Computed values

LaN (R3m)
functional: optB86b-vdW
atomic volume: 18.5 Å³/atom
expt.: LaN (Fm-3m): volume 18.30 Å³/atom (diffraction)